Computed values

GeSnO3 in Pm-3m
functional: PBEsol
volume per atom: 12.8 A^3/atom

YPaO₄ in No. 141
functional: HSE06
calculated band gap: 4.49 eV

HfWO₅ in No. 7
functional: PBE
volume per atom: 14.2 A^3/atom

FeCoF₂Cl₂ in No. 65
functional: PBE
length of lattice vector a: 6.713 Å
unit-cell edge length b: 8.198 Å
lattice parameter c: 3.440 Å
ρ: 3.924 g/cm3
average nearest-neighbor distance ⟨dNN⟩: 2.177 Å

Sm₁₀FeCd₃ in No. 194
functional: PBE
E_f: -0.15 eV atom⁻¹

defect chalcopyrite CdGa2Te4 in I-4
functional: PBE
average electron effective mass: 0.11 mₑ

WMoO₆ in No. 74, under biaxial strain of +0.5% in the (100) plane
functional: PBE0@PBE
calculated Eg^dir: 2.383 eV

hcp La, under biaxial strain of +0.8% in the (0001) plane
functional: PBEsol+SOC
remark: doubtful
Fermi-surface average of vF: 3.263 10⁵ m/s

ZnSnO₃ in No. 12, [010] axis strained uniaxially by +2.4%
functional: PBEsol
length of lattice vector a: 12.70 Å
unit-cell edge length b: 3.312 Å
lattice parameter c: 6.046 Å
ρ: 6.257 g/cm3
average nearest-neighbor distance ⟨dNN⟩: 1.961 Å
minimum first-shell coordination distance d_min of O: 1.919 Å

Si₂GeSn in No. 156, [112̄0] axis strained uniaxially by +1.5%
functional: GFN1-xTB (tight binding)
volume per atom: 24.9 A^3/atom

3R-MoSSe in No. 160, under biaxial strain of -2% in the (0001) plane
functional: PBE+D3(BJ)
remark: without LO-TO splitting
highest optical phonon frequency at Γ: 445 cm-1
lab value: MoSSe (Janus 2H-type monolayer, P3m1): highest zone-centre phonon 444 cm⁻¹ (monolayer, 10 K, Raman)

sphalerite (ZnS)
functional: Stillinger-Weber (force field)
B0: 79 GPa
lab value: bulk modulus 77.1 GPa (cubic)